{"compound": "cubic MgRhRuZr", "space_group": "F4̄3m, cubic", "method": "PET-OMat-S (machine-learned potential)", "energy of formation [eV/atom]": -0.55}
{"compound": "RbHgF", "space_group": "P4/nmm", "method": "PBEsol+D3", "remark": "doubtful: it relaxed to a cell whose proportions differ from the given one's by over 8%", "energy of formation [eV/atom]": -1.78}
{"compound": "orthorhombic BaCu₃O₅Sr", "space_group": "Amm2, orthorhombic", "system": "biaxially strained by -2% in the (001) plane", "method": "MACE-MPA-0 (machine-learned potential)", "lowest optical phonon at the zone centre (negative if imaginary) [cm⁻¹]": 48.81}
{"compound": "tetragonal Ni₂Si₂Sr", "space_group": "I4/mmm, tetragonal", "system": "biaxially strained by -2.4% in the (001) plane", "method": "DFT (PBEsol)", "lowest optical phonon at the zone centre (negative if imaginary) [cm⁻¹]": 143.0}
{"compound": "tetragonal Al₃NiPtRu", "space_group": "P4mm, tetragonal", "method": "SevenNet-l3i5 (machine-learned potential)", "bulk modulus [GPa]": 178}
{"compound": "KSnS3", "space_group": "P-1", "method": "DFT (PBEsol)", "bulk modulus [GPa]": 18}
{"compound": "Rb2SeCl4IBr", "space_group": "I4mm", "system": "+2.4% biaxial strain in the (110) plane", "method": "SCAN+rVV10", "energy relative to the unstrained cell [meV/atom]": 2.136, "mean in-plane stress, positive in tension [GPa]": 0.567}
{"compound": "tetragonal RuTa₂", "space_group": "I4/mmm, tetragonal", "method": "DFT (r2SCAN)", "volume [Å³/atom]": 16.5}
{"compound": "tetragonal BeMgSb₄Sn₂", "space_group": "I4̄2m, tetragonal", "method": "DFT (r2SCAN)", "remark": "without LO-TO splitting", "top optical phonon [cm-1]": 455}
{"compound": "orthorhombic BaF₆Pb₂", "space_group": "Immm, orthorhombic", "method": "DFT (PBEsol)", "volume [Å³/atom]": 17.8}
{"compound": "rock salt rubidium hydride", "space_group": "Fm3̄m, cubic", "method": "r2SCAN0", "calculated band gap [eV]": 4.88, "measured": "optical gap 4.91 eV (at an unstated temperature, by optical transmission)"}
{"compound": "tetragonal AlB₄N₅", "space_group": "I4̄m2, tetragonal", "system": "at 7.5 GPa", "method": "DFT (PBEsol)", "remark": "without LO-TO splitting", "top optical phonon [cm-1]": 1213}
{"compound": "HfV2In4", "space_group": "I4/mmm", "method": "r2SCAN-L", "density of states within about 0.4 eV of the Fermi level [states/eV per atom]": 0.671}
{"compound": "orthorhombic B₄V₃", "space_group": "Immm, orthorhombic", "system": "uniaxially strained by -2% along [100]", "method": "DFT (r2SCAN)", "lattice constant a [Å]": 2.909, "lattice constant b [Å]": 3.041, "lattice constant c [Å]": 13.18, "density [g/cm³]": 5.585, "mean distance to the nearest neighbour [Å]": 1.943, "shortest distance from V to its first shell of neighbours [Å]": 2.206, "measured": "B4V3 (Immm): a = 2.982, b = 3.06, c = 13.225 Å (295 K, diffraction, on the paper's own axes); unstrained B4V3 (Immm): density 5.5 g/cm³ (given as specific gravity)"}
{"compound": "orthorhombic Fe₂HfMn₂Si₄Zr", "space_group": "C222, orthorhombic", "method": "AM05", "net moment [μB/atom]": 0.75}
{"compound": "orthorhombic Pb₃Si₃Sn₂", "space_group": "Cmm2, orthorhombic", "method": "DFT (r2SCAN)", "energy of formation [eV/atom]": 0.29}
{"compound": "PtN2", "space_group": "Pa-3", "method": "MACE-MPA-0 (machine-learned potential)", "energy of formation [eV/atom]": 0.39}
{"compound": "InGa2N3", "space_group": "P3m1", "system": "+1.2% biaxial strain in the (0001) plane", "method": "ωB97X", "calculated smallest direct gap [eV]": 6.208}
{"compound": "Ti2Mo2Cu", "space_group": "I4/mmm", "method": "DFT (r2SCAN)", "density of states within about 0.2 eV of the Fermi level [states/eV per atom]": 0.943, "Drude plasma energy (mean over directions) [eV]": 4.436, "Drude plasma energy (in the basal plane) [eV]": 4.919, "resistivity times mean free path, ρλ (mean over directions) [10⁻¹⁶ Ω m²]": 9.256, "resistivity times mean free path, ρλ (in the basal plane) [10⁻¹⁶ Ω m²]": 7.604}
{"compound": "monoclinic Ag₂Ba₂S₂Se₃TeY₂", "space_group": "Cm, monoclinic", "method": "PET-OMAD-S (machine-learned potential)", "shear modulus (Hill average) [GPa]": 28.34, "Young's modulus (Hill average) [GPa]": 71.35, "highest zone-centre vibration of the computed cell [cm⁻¹]": 252.9, "energy of mixing from BaYAgSSe2 and BaYAgSTe2 in the Cmcm structure [meV/atom]": 2.047, "Poisson's ratio (Hill average)": 0.259, "longitudinal speed of sound in a polycrystal [km/s]": 3.838}
{"compound": "orthorhombic As₃SSc₄", "space_group": "Cmmm, orthorhombic", "system": "biaxially strained by -1% in the (001) plane", "method": "hybrid DFT (HSE06)", "lowest optical phonon at the zone centre (negative if imaginary) [cm⁻¹]": 115.0}
{"compound": "Na2In2Se3Te", "space_group": "C2", "method": "DFT (PBEsol)", "volume [Å³/atom]": 31.6}
{"compound": "Zn2La2CuAgP4", "space_group": "Cm", "method": "DFT (PBEsol)", "remark": "without LO-TO splitting", "top optical phonon [cm-1]": 326}
{"compound": "4H-ZnS", "space_group": "P63mc", "system": "-0.8% uniaxial strain along [0001]", "method": "PET-OMAD-S (machine-learned potential)", "mean lattice thermal conductivity at 300 K [W/(m K)]": 36.93, "lattice thermal conductivity across the c axis at 300 K [W/(m K)]": 38.40, "lattice thermal conductivity along the c axis at 300 K [W/(m K)]": 33.99, "mean lattice thermal conductivity at 300 K with a single isotope of each element [W/(m K)]": 41.78, "measured": "unstrained ZnS (cubic, F-43m): thermal conductivity 0.27 W/(cm K) (300 K); unstrained ZnS (phase not stated): thermal conductivity 27 W/(m K) (grade ZnS(m)); unstrained ZnS (wurtzite, P63mc): thermal conductivity 27 W/(m K) (in the basal plane)"}